First-principles data

## monoclinic InGaAlP3 (Cm, #8), (100) biaxial strain, ε = +0.75%
GFN1-xTB (tight binding) results
volume per atom: 23.3 Å^3/atom

## cubic Cd2SnO4 (Fd-3m, #227)
GGA-PBE results
volume per atom: 14.5 Å^3/atom
expt.: Cd2SnO4 (Pbam): volume 12.51 Å³/atom (diffraction)

## trigonal MgZnO2 (P-3m1, #164), uniaxial strain ∥ [11-20]: -1.2%
PET-MAD-S 1.6 (machine-learned potential) results
volume per atom: 9.4 Å^3/atom

## trigonal Au4Ga4S3Se5 (P3m1, #156)
LDA results
volume per atom: 22.5 Å^3/atom

## hP12-WB2 (P63/mmc), -0.8% biaxial strain in the (10-10) plane
PET-OMat-S (machine-learned potential) results
volume per atom: 9.1 Å^3/atom
expt.: unstrained WB2 (P63/mmc): volume 8.91 Å³/atom (diffraction)

## B8 FeO (P6_3/mmc, #194)
PET-OMat-S (machine-learned potential) results
remark: doubtful: it relaxed to a cell whose proportions differ from the given one's by over 8%
volume per atom: 10.6 Å^3/atom
expt.: FeO (R-3m): volume 10.05 Å³/atom (10 K, diffraction)

## C15 CaAl2
SCAN results
volume per atom: 21.1 Å^3/atom
expt.: volume 21.49 Å³/atom (diffraction)

## zinc-blende TiC (F-43m, #216)
PET-OMAD-S (machine-learned potential) results
volume per atom: 12.9 Å^3/atom
expt.: TiC (Fm-3m): volume 10.13 Å³/atom (diffraction)

## tetragonal TaWTe8 (P422, #89)
r²SCAN results
volume per atom: 30.1 Å^3/atom

## B2 TiZn (Pm-3m, #221)
SevenNet-0 (machine-learned potential) results
volume per atom: 15.6 Å^3/atom

## orthorhombic Ti3Al5 (Pmmm, #47), (010) biaxial strain, ε = +2%
GGA-PBEsol results
volume per atom: 16.0 Å^3/atom

## monoclinic ScAl2N3 (Cm, #8)
PET-OMat-S (machine-learned potential) results
volume per atom: 11.9 Å^3/atom